Calculated properties

With DFT-r2SCAN, we obtain for Pb2ZrTiO6 [P4mm] (remark: doubtful) an average electron effective mass of 0.98 m_e.
With SCAN, we obtain for a 2D form of GeSb2S4 (in-plane εxx = εyy = +1%) (remark: doubtful) a conduction band minimum below the vacuum level of 6.16 eV.
With DFT (LDA), we obtain for NdZnSbO [P4/nmm] a density of states within about 0.2 eV of the Fermi energy of 2.646 states/eV per atom, a spin polarization ratio near the Fermi energy of 95.78 % and a largest on-site spin moment of 2.954 Bohr magnetons.
With DFT-PBE, we obtain for W2TiRuO8 [P2/m] a density of states within about 0.4 eV of the Fermi energy of 0.450 states/eV per atom.
With HSEsol, we obtain for a 2D form of HfSnS4 a calculated direct band gap of 1.900 eV.
Calculations on Sc2AlInN4 [Fmmm] with DFT-PBE (remark: doubtful: it includes the strain energy of another functional's geometry) yield a formation energy from the elements of -1.05 eV per atom.
With GLLB-SC, we obtain for a 2D form of Sn2S3Se an average electron effective mass of 0.38 m_e.
Calculations on Ba2NbPbO6 [P4/mmm] with DFT-PBE yield a density of states within about 0.2 eV of the Fermi energy of 0.087 states/eV per atom.
Calculations on rock-salt PbSe [Fm-3m] with DFT-PBE yield an average volume per atom of 30.1 Å3/atom. When it is measured, the volume is 28.45 Å³/atom (120 K, diffraction).
Calculations on InGaP2 [P3m1] (+3% (0001) biaxial strain) with DFT-PBE yield a lowest zone-centre optic mode frequency (negative when imaginary) of 49.34 cm⁻¹.
Calculations on Cs2RbBiF6 [Fm-3m] with AM05 yield an average volume per atom of 24.2 Å3/atom. In the lab, it shows a volume of 22.96 Å³/atom (diffraction).
With MACE-MPA-0+D3(BJ) (machine-learned potential), we obtain for MoSSe [P-3m1] an average volume per atom of 19.0 Å3/atom.
Calculations on Mg2CdCaSe4 [Cm] with DFT-PBEsol yield an incompressibility of 43 GPa.
Calculations on hexagonal YAlO3 with HSE06@PBE yield a calculated band-gap energy of 5.40 eV.
Calculations on Sr3LaTaAl3O12 [Amm2] with vdW-DF-C09 yield an average volume per atom of 11.5 Å3/atom.
With DFT-r2SCAN, we obtain for Y2InGaO6 [P-6m2] (+2% uniaxial strain along [11-20]) a hole effective mass (harmonic mean over directions) of 1.209 m_e, a strain energy of 2.513 meV atom⁻¹ and a uniaxial stress σ (positive in tension) of 3.011 GPa.